First-principles data

| crystal | symmetry | system | expt. | functional | remark | volume per atom [Å³ per atom] |
|---|---|---|---|---|---|---|
| tetragonal rutile SnO2 | - | (100) in-plane biaxial strain of +1.5% | unstrained SnO2 (P42/mnm): volume = 11.97 Å³/atom (diffraction) | r²SCAN+rVV10 | - | 12.1 |
| Sr-Ni-Cu-Au compound SrNiCuAu | Pm | (100) in-plane biaxial strain of +0.5% | - | PET-OMat-S (machine-learned potential) | - | 21.4 |
| A15 Mo3Al | Pm-3n | uniaxially strained by +1% along [111] | - | EAM (force field) | - | 16.5 |
| 2H-GaP | - | under 2 GPa | GaP (F-43m) at ambient pressure: volume = 20.24 Å³/atom (diffraction) | HSE06 | - | 19.9 |
| SrHSeBr | P63mc | - | - | revTPSS | - | 28.2 |
| silver copper gallium sulfide (AgCu2GaS4) | Pmn21 | uniaxially strained by -2% along [001] | - | r2SCAN | - | 19.1 |
| Dy-Cu-Ga compound Dy2CuGa | P4/mmm | uniaxially strained by -2.25% along [001] | - | PBEsol | not the ground state | 20.9 |
| Ga4TaNb3O16 | C2 | - | - | PET-OMat-S+D3(BJ) (machine-learned potential) | - | 10.9 |
| W-Pt compound WPt5 | P4/mmm | - | - | PBEsol | - | 15.1 |
| Mn-Pt-Co compound MnPt2Co3 | C2/m | - | - | MACE-MPA-0 (machine-learned potential) | - | 13.0 |
| AuHg2GaS4 | I-42m | - | - | PBEsol | - | 23.3 |
| Cd2ZnS2Te | P3m1 | uniaxially strained by -1.5% along [1-100] | - | Stillinger-Weber (force field) | - | 25.6 |
| Hf-W compound Hf5W2 | R-3m | - | - | PBEsol | - | 19.4 |
| zirconium niobium nitride (ZrNb2N) | P4/nmm | - | - | r2SCAN | - | 15.4 |
| Pt3HgIn2 | P4/mmm | - | - | PBEsol | - | 17.4 |
| Cs3Rb2CuBiSb | R3m | under 6 GPa | - | HSE06 | - | 34.1 |